DFT results

| Formula | Symmetry | System | Theory | Remark | Result | lab value |
|---|---|---|---|---|---|---|
| InGaAlP3 | P3m1 | biaxially strained by +2% in the (0001) plane, cell otherwise fixed | GFN1-xTB (tight binding) | - | elastic strain energy 8.851 meV per atom; half-trace of the in-plane stress tensor (compression negative) 2.961 GPa | - |
| MoReTe4 | P-6m2 | - | LDA | - | magnetization M 0.05 Bohr magnetons per atom | - |
| AlN | Fm-3m | -1% uniaxial strain along [111] | GW (G0W0@PBE) | - | computed bandgap 5.91 eV | unstrained AlN (hexagonal): band gap 6.2 eV (300 K, direct) |
| CaTaNb2O6 | Amm2 | fixed BaTaNb2O6 cell | LDA | - | computed bandgap 0.00 eV | - |
| VCoAg | Imm2 | biaxially strained by +3% in the (001) plane, cell otherwise fixed | LAK | doubtful | mean density of states in a window of roughly ±0.2 eV centred on E_F 0.925 states/eV per atom; Fermi velocity averaged over the Fermi surface 1.863 10⁵ m/s | - |
| TaNbN2 | Pmm2 | +2.4% biaxial strain in the (100) plane, other dimensions held | PBE | - | mean nearest-neighbour (NN) spacing 2.262 Å; smallest first-neighbour distance of tantalum 2.244 Å; d_max from Ta to its first coordination shell 2.269 Å | - |
| merenskyite (PdTe2) | - | - | PBE+D3(BJ) | - | Debye temperature from elastic constants 225.1 K | Debye temperature 202 K (trigonal CdI2 type, single crystal, calorimetric, thermal relaxation calorimetry) |
| Pb2ZrSnO6 | R3m | - | mBJ | - | electron effective mass m* 0.39 m₀ | - |
| K2NaScF6 | P4/mmm | P4/mmm-ordered, unlike-pair fraction 67% | AM05 | - | volume 15.8 Å³ per atom | K2NaScF6 (Fm-3m): volume 15.20 Å³/atom (diffraction) |
| TiTaSi2 | Pmm2 | - | AM05 | doubtful: it includes the strain energy of another functional's geometry | formation enthalpy -0.50 eV atom⁻¹ | - |
| BaSrZrHfO6 | F-43m | - | PBEsol | - | D_calc 6.910 g/cc; mean nearest-neighbour (NN) spacing 2.236 Å; lattice constant a 8.280 Å; ⟨d_NN⟩ (Hf site, 6-fold coordination) 2.060 Å | - |
| Lu2Pd2Sn | P4/mbm | - | r2SCAN+rVV10 | - | volume 20.6 Å³ per atom | - |
| Hf3Mo3C2N4 | P3m1 | - | revPBE | - | mean density of states in a window of roughly ±0.4 eV centred on E_F 0.400 states/eV per atom | - |
| AlSb | Pmmn | -0.8% biaxial strain in the (100) plane | PBE | - | lattice constant a 4.078 Å; unit-cell parameter b 5.638 Å; unit-cell parameter c 4.103 Å; D_calc 5.236 g/cc; mean nearest-neighbour (NN) spacing 2.858 Å; smallest first-neighbour distance of aluminum 2.858 Å | unstrained AlSb (zincblende, F-43m): density 4.29 g/cm³ (300 K) |
| In2Ga3AlAs6 | Cm | under biaxial strain of +1.5% in the (001) plane | MACE-MPA-0 (machine-learned potential) | - | elastic strain energy 3.253 meV per atom; half-trace of the in-plane stress tensor (compression negative) 1.330 GPa | - |
| Sc3Mn2Pd4Pb6 | Immm | - | PBE | - | maximum local spin moment 3.950 μ_B | - |
| La4Y2O9 | C2/m | - | PBE | - | lattice constant a 13.90 Å; unit-cell parameter b 3.862 Å; unit-cell parameter c 9.036 Å; D_calc 6.176 g/cc; mean nearest-neighbour (NN) spacing 2.328 Å; lattice angle β of the conventional cell 103.4 deg | - |
| Ga2PAs | F-43m | - | MACE-MPA-0 (machine-learned potential) | - | ΔE relative to the P-4m2 configuration 1.530 meV per atom | - |
| Hf3SnO8 | Amm2 | on the lattice of Hf3TiO8 | PBEsol+U | - | computed bandgap 3.10 eV | - |
| CdMg4O5 | I-4m2 | - | r2SCAN+rVV10 | - | electron effective mass m* 0.40 m₀ | - |
| SnWO5 | Pm | +4.5% shear, axes [001] and [010] | PET-OMAD-S+D3(BJ) (machine-learned potential) | doubtful: the cells may differ in a second way, such as a distortion that only some of them made, so their differences needn't come from the stated change | elastic strain energy 2.128 meV per atom | - |
| WVN2 | P6_3/mmc | +2.4% strain applied along the [11-20] axis | MACE-MPA-0 (machine-learned potential) | - | elastic strain energy 7.181 meV per atom; longitudinal stress in uniaxial tension (+) or compression (−) 9.953 GPa | - |
| TaNbN | Cm | - | LAK | - | mean density of states in a window of roughly ±0.2 eV centred on E_F 0.334 states/eV per atom | - |
| IrCu5 | R-3m | - | PBE | without LO-TO splitting | highest Γ-point phonon frequency 283 1/cm | - |